We ran r²SCANh on Na2TiTeO6 [No. 148] and found that its theoretical VBM–CBM gap is 3.49 eV. When LiCoSb [F-43m] is calculated with r2SCAN meta-GGA, the theoretical VBM–CBM gap is 0.00 eV. When RhCu2 [No. 129] is calculated with r2SCAN meta-GGA, the theoretical VBM–CBM gap is 0.00 eV. When Al2SiO5 [P21] is calculated with r²SCAN0, the theoretical VBM–CBM gap is 9.29 eV. In experiments on Al2SiO5 (Pnma), the band gap is 9.1 eV (single crystal, XPS valence edge plus core-level electron energy loss onset).